{"compound": "Ga2Si2O7", "space_group": "P21/c, no. 14", "method": "r2SCAN+rVV10", "ΔHf [eV/atom]": -2.60}
{"compound": "ordered Cs1.5Na0.5S", "space_group": "Ibam, no. 72", "method": "r2SCAN+rVV10", "ΔHf [eV/atom]": -1.25}
{"compound": "Li2ThPd5", "space_group": "I4/mmm", "method": "DFT (r2SCAN)", "ΔHf [eV/atom]": -0.69}
{"compound": "Na4Bi2O5", "space_group": "P-1, no. 2", "method": "DFT (r2SCAN)", "ΔHf [eV/atom]": -1.52}
{"compound": "terbium disulfide (TbS2)", "space_group": "P21/c, no. 14", "method": "r2SCAN+rVV10", "ΔHf [eV/atom]": -2.06}
{"compound": "L12 TiPt3", "space_group": "Pm-3m, no. 221", "method": "DFT (r2SCAN)", "ΔHf [eV/atom]": -0.92}
{"compound": "TlSbO3", "space_group": "R-3", "method": "rev-vdW-DF2", "ΔHf [eV/atom]": -1.32}
{"compound": "CuHg2BS4", "space_group": "I-4, no. 82", "method": "r2SCAN+rVV10", "ΔHf [eV/atom]": -0.32}
{"compound": "SnP2Se6", "space_group": "R3", "method": "hybrid DFT (HSE06)", "ΔHf [eV/atom]": -0.22}
{"compound": "V3Co", "space_group": "Pm-3n", "method": "r2SCAN+rVV10", "ΔHf [eV/atom]": -0.16}
{"compound": "Y4GaTe3", "space_group": "P2/c, no. 13", "method": "r2SCAN+rVV10", "ΔHf [eV/atom]": -1.43}
{"compound": "TlTeS", "space_group": "P1, no. 1", "method": "HSEsol", "ΔHf [eV/atom]": -0.17}
{"compound": "Gd2Ni2O5", "space_group": "Ima2, no. 46", "method": "r2SCAN+U", "ΔHf [eV/atom]": -2.51}
{"compound": "Cs2SmF5", "space_group": "Pnma, no. 62", "method": "r2SCAN+rVV10", "ΔHf [eV/atom]": -3.71}
{"compound": "monoclinic Cu2GeS3", "space_group": "Cc", "method": "hybrid DFT (HSE06)", "ΔHf [eV/atom]": -0.43, "experiment": "formation enthalpy = -213.7 kJ/mol (298 K, EMF with Cu4RbCl3I2 solid electrolyte)"}
{"compound": "Cd2Ge2AsP3", "space_group": "C2, no. 5", "method": "hybrid DFT (HSE06)", "ΔHf [eV/atom]": -0.15}
{"compound": "Ti3Ta2C4", "space_group": "C2/m", "method": "DFT (r2SCAN)", "ΔHf [eV/atom]": -0.89}
{"compound": "Ca3YIn4", "space_group": "P4/mmm, no. 123", "method": "DFT (r2SCAN)", "ΔHf [eV/atom]": -0.59}
{"compound": "Zn2MoO4(SeO3)", "space_group": "P21, no. 4", "method": "hybrid DFT (HSE06)", "ΔHf [eV/atom]": -1.51}
{"compound": "Zn2AuAlS4", "space_group": "I-42m", "method": "hybrid DFT (HSE06)", "ΔHf [eV/atom]": -0.84}
{"compound": "ordered Sc0.5In0.5N", "space_group": "Pna21, no. 33", "method": "DFT (r2SCAN)", "ΔHf [eV/atom]": -0.99}
{"compound": "Al3BN4", "space_group": "P1, no. 1", "system": "no spin", "method": "hybrid DFT (HSE06)", "ΔHf [eV/atom]": -1.25}
{"compound": "PbSbTe3", "space_group": "R3m", "method": "r2SCAN+rVV10", "ΔHf [eV/atom]": -0.18}
{"compound": "Na4Ca2MgSi2N6", "space_group": "C2/m, no. 12", "method": "DFT (r2SCAN)", "ΔHf [eV/atom]": -0.84}
{"compound": "lithium magnesium germanate (Li2MgGeO4)", "space_group": "Pmn21, no. 31", "method": "DFT (r2SCAN)", "ΔHf [eV/atom]": -2.36}
{"compound": "Ba2S3", "space_group": "I41md", "method": "HSEsol", "ΔHf [eV/atom]": -1.87}
{"compound": "RbScS2", "space_group": "P63/mmc, no. 194", "method": "DFT (r2SCAN)", "ΔHf [eV/atom]": -1.99}
{"compound": "Pb5Bi2Te8", "space_group": "P-3m1, no. 164", "method": "r2SCAN+rVV10", "ΔHf [eV/atom]": -0.41}
{"compound": "Hf2S3", "space_group": "C2/m", "method": "DFT (r2SCAN)", "ΔHf [eV/atom]": -1.76}
{"compound": "SrZnSe2", "space_group": "Amm2, no. 38", "system": "no spin", "method": "r2SCAN+rVV10", "ΔHf [eV/atom]": -1.46}
{"compound": "D022 TaNi3", "space_group": "I4/mmm, no. 139", "method": "DFT (r2SCAN)", "ΔHf [eV/atom]": -0.34}
{"compound": "Y3InS6", "space_group": "Pnnm", "method": "hybrid DFT (HSE06)", "ΔHf [eV/atom]": -1.90}